HSE06 run on lead zirconate (#74) finished: electronic permittivity = 5.53, refractive index = 2.35, birefringence = 0.017, reflectance below the gap = 0.163, electronic polarisability = 10.2 Å³ per formula unit [expt.: PbZrO3 (Pbam): electronic permittivity 4.8, refractive index 2.16 (at 589 nm, least principal value)]
r2SCAN run on AlCu2LaS4 (#23) (remark: has imaginary modes) finished: electronic permittivity = 7.90, refractive index = 2.81, birefringence = 0.155, reflectance below the gap = 0.226, electronic polarisability = 26.2 Å³ per formula unit, highest polar longitudinal frequency = 474 cm-1
r2SCAN run on ScCuSrS3 (#63) finished: electronic permittivity = 6.82, ionic permittivity = 10.7, refractive index = 2.61, birefringence = 0.294, reflectance below the gap = 0.199, electronic polarisability = 19.0 Å³ per formula unit
HSE06 run on IrAgBaF6 (#149) finished: electronic permittivity = 2.36, refractive index = 1.54, birefringence = 0.054, reflectance below the gap = 0.045, electronic polarisability = 11.9 Å³ per formula unit
r2SCAN run on Li2NaBP2O8 (#2) finished: electronic permittivity = 2.42, ionic permittivity = 3.45, refractive index = 1.56, birefringence = 0.036, reflectance below the gap = 0.047, electronic polarisability = 11.3 Å³ per formula unit
r2SCAN run on ScAgSrF6 (#163) (remark: has imaginary modes) finished: electronic permittivity = 2.26, refractive index = 1.50, birefringence = 0.049, reflectance below the gap = 0.040, electronic polarisability = 10.4 Å³ per formula unit, highest polar longitudinal frequency = 550 cm-1
r2SCAN and HSE06 run on KMnP (P4/nmm) finished: electronic permittivity = 6.35, ionic permittivity = 3.27, refractive index = 2.52, birefringence = 0.426, reflectance below the gap = 0.186, electronic polarisability = 10.4 Å³ per formula unit
r2SCAN+U and HSE06 run on BiNiO(AsO4) (P-1) finished: electronic permittivity = 4.12, ionic permittivity = 8.61, refractive index = 2.03, birefringence = 0.095, reflectance below the gap = 0.116, electronic polarisability = 12.7 Å³ per formula unit
HSE06 run on MgLi2Si (#215) finished: electronic permittivity = 14.3, refractive index = 3.78, birefringence = 0.000, reflectance below the gap = 0.339, electronic polarisability = 12.5 Å³ per formula unit
r2SCAN run on B1 cesium fluoride finished: electronic permittivity = 2.27, ionic permittivity = 6.09, refractive index = 1.51, birefringence = 0.000, reflectance below the gap = 0.041, electronic polarisability = 3.87 Å³ per formula unit [expt.: electronic permittivity 2.17 (low temperature), refractive index 1.478 (cubic, at 589 nm, 298 K)]
HSE06 run on SnMnLi2S4 (#33) finished: electronic permittivity = 4.40, refractive index = 2.10, birefringence = 0.052, reflectance below the gap = 0.126, electronic polarisability = 22.4 Å³ per formula unit
HSE06 run on C2H14Mn2N2O10P2 (#1) finished: electronic permittivity = 2.59, refractive index = 1.61, birefringence = 0.040, reflectance below the gap = 0.055, electronic polarisability = 22.4 Å³ per formula unit
HSE06 run on zinc gallate (#74) finished: electronic permittivity = 3.77, refractive index = 1.94, birefringence = 0.013, reflectance below the gap = 0.103, electronic polarisability = 8.23 Å³ per formula unit [expt.: ZnGa2O4 (Fd-3m): electronic permittivity 3.78 (single crystal, infrared ellipsometry), refractive index 1.91 (spectroscopic ellipsometry)]
r2SCAN and r2SCAN+rVV10 run on AuAgBaGeS4 (#5) finished: electronic permittivity = 6.23, ionic permittivity = 5.25, refractive index = 2.50, birefringence = 0.232, reflectance below the gap = 0.183, electronic polarisability = 29.1 Å³ per formula unit
HSE06 run on SnZnAg2Te2S2 (#42) finished: electronic permittivity = 8.12, refractive index = 2.85, birefringence = 0.135, reflectance below the gap = 0.231, electronic polarisability = 36.0 Å³ per formula unit
HSE06 run on ilmenite SnTiO3 finished: electronic permittivity = 5.20, refractive index = 2.28, birefringence = 0.179, reflectance below the gap = 0.152, electronic polarisability = 10.6 Å³ per formula unit
r2SCAN and r2SCAN+rVV10 run on CuLa3GeSe7 (#173) finished: electronic permittivity = 7.98, ionic permittivity = 7.52, refractive index = 2.82, birefringence = 0.043, reflectance below the gap = 0.228, electronic polarisability = 51.1 Å³ per formula unit
HSE06 run on chromium uranate (#60) finished: electronic permittivity = 5.13, refractive index = 2.26, birefringence = 0.093, reflectance below the gap = 0.150, electronic polarisability = 10.2 Å³ per formula unit
r2SCAN and r2SCAN+rVV10 run on silver tricyanomethanide (#46) finished: electronic permittivity = 3.38, ionic permittivity = 2.38, refractive index = 1.84, birefringence = 0.347, reflectance below the gap = 0.087, electronic polarisability = 12.5 Å³ per formula unit
r2SCAN and HSE06 run on CoK2CsO2 (#139) finished: electronic permittivity = 3.56, ionic permittivity = 7.07, refractive index = 1.89, birefringence = 0.167, reflectance below the gap = 0.094, electronic polarisability = 14.8 Å³ per formula unit
HSE06 run on wolframite-type magnesium molybdate (#13) finished: electronic permittivity = 4.24, refractive index = 2.06, birefringence = 0.231, reflectance below the gap = 0.120, electronic polarisability = 8.10 Å³ per formula unit [expt.: MgMoO4 (C2/m): refractive index 1.82 (powder, at 589 nm, least principal value, grain immersion in white light)]
HSE06 run on Zn3MgSe4 (#215) finished: electronic permittivity = 5.55, refractive index = 2.36, birefringence = 0.000, reflectance below the gap = 0.163, electronic polarisability = 27.2 Å³ per formula unit
HSE06 run on Ti2MgCaO6 (#146) finished: electronic permittivity = 4.13, refractive index = 2.03, birefringence = 0.227, reflectance below the gap = 0.116, electronic polarisability = 13.5 Å³ per formula unit
HSE06 run on InScBi2O6 (#146) finished: electronic permittivity = 5.04, refractive index = 2.25, birefringence = 0.062, reflectance below the gap = 0.147, electronic polarisability = 19.4 Å³ per formula unit
HSE06 run on HfGd2O5 (#15) finished: electronic permittivity = 3.87, refractive index = 1.97, birefringence = 0.072, reflectance below the gap = 0.106, electronic polarisability = 13.5 Å³ per formula unit
r2SCAN and r2SCAN+rVV10 run on In3Sc2YSe6 (#12) finished: electronic permittivity = 10.1, ionic permittivity = 27.7, refractive index = 3.17, birefringence = 0.323, reflectance below the gap = 0.271, electronic polarisability = 56.0 Å³ per formula unit
r2SCAN and r2SCAN+rVV10 run on Sn2GeF8 (#12) (remark: has imaginary modes) finished: electronic permittivity = 2.74, refractive index = 1.65, birefringence = 0.047, reflectance below the gap = 0.061, electronic polarisability = 15.0 Å³ per formula unit, highest polar longitudinal frequency = 647 cm-1
r2SCAN and HSE06 run on Ta2CuLaO7Cl (#123) (remark: has imaginary modes) finished: electronic permittivity = 4.28, refractive index = 2.07, birefringence = 0.049, reflectance below the gap = 0.121, electronic polarisability = 21.9 Å³ per formula unit, highest polar longitudinal frequency = 1056 cm-1
r2SCAN run on SnGeO4 (#65) finished: electronic permittivity = 4.14, ionic permittivity = 8.39, refractive index = 2.04, birefringence = 0.083, reflectance below the gap = 0.116, electronic polarisability = 7.82 Å³ per formula unit
r2SCAN run on calcium molybdate (#12) (remark: has imaginary modes) finished: electronic permittivity = 2.95, ionic permittivity = 3.82, refractive index = 1.72, birefringence = 0.024, reflectance below the gap = 0.070, electronic polarisability = 9.44 Å³ per formula unit [expt.: CaMoO4 (powellite, I41/a): size of the birefringence 0.011 (at 589 nm); CaMoO4 (powellite, tetragonal, I41/a): refractive index 1.974 (at 589 nm)]
r2SCAN run on double perovskite BiYSr2O6 finished: electronic permittivity = 4.16, ionic permittivity = 14.1, refractive index = 2.04, birefringence = 0.013, reflectance below the gap = 0.117, electronic polarisability = 18.2 Å³ per formula unit
HSE06 run on ZrPt2Ba3O9 (#194) finished: electronic permittivity = 4.79, refractive index = 2.19, birefringence = 0.170, reflectance below the gap = 0.139, electronic polarisability = 28.6 Å³ per formula unit